Computed values

CsBiTh2O6 in #225; r2SCANh; calculated E_g (direct): 0.35 eV; ρ_calc: 7.92 g/cm^3; signed distance to the hull of all other phases (positive above): 639 meV/atom
ScAuGe in #187; DFT (r2SCAN); formation enthalpy: -0.77 eV/atom
Na2CO3 in C2/m; hybrid DFT (HSE06); calculated VBM–CBM gap: 6.01 eV
HfIr in #63; DFT (PBE); atomic volume: 18.1 Å3/atom
Cs2AgFeF6 in #225; hybrid DFT (HSE06); largest local moment: 4.12 μB; μ_0M: 0.00 T; lowest energy among non-FM spin configurations, referenced to FM: -2 meV per magnetic atom
Ca2Si in #225; DFT (r2SCAN); calculated E_g (direct): 0.78 eV [experiment: Ca2Si (Pnma): band gap = 0.9 eV (298 K, from conductivity slope or optical absorption edge, not stated which)]
LiHS in C2, start: r²SCAN; G0W0@r2SCAN; minimum over k of E_c(k) − E_v(k) in r2SCAN-based G0W0: 6.57 eV; ΔE_g (direct minus fundamental, G0W0 from r²SCAN): 0.00 eV
K3P in #194; DFT (PBE); net magnetization: 0.00 μB per atom
Ag2HgBr4 in #82; r2SCAN+rVV10; formation enthalpy: -0.43 eV/atom
NaFe(TeO3)2 in #14; DFT (r2SCAN); signed distance to the hull of all other phases (positive above): 30 meV/atom
AgFeCl3 in #63; DFT (r2SCAN); formation enthalpy: -0.88 eV/atom
Ag5SbTe4 in Cmc21; hybrid DFT (HSE06); calculated E_g (direct): 0.64 eV
Rb2UTcO6 in #225; r2SCAN+U; ρ_calc: 7.08 g/cm^3
NaCuNiF6 in #148; r2SCAN+rVV10; largest local moment: 1.42 μB; μ_0M: 0.00 T
Rb3NaBe2F8 in #164; hybrid DFT (HSE06); atomic volume: 15.6 Å3/atom [experiment: volume = 15.75 Å³/atom (diffraction)]
CeNiP in P63/mmc; DFT (r2SCAN); atomic volume: 18.0 Å3/atom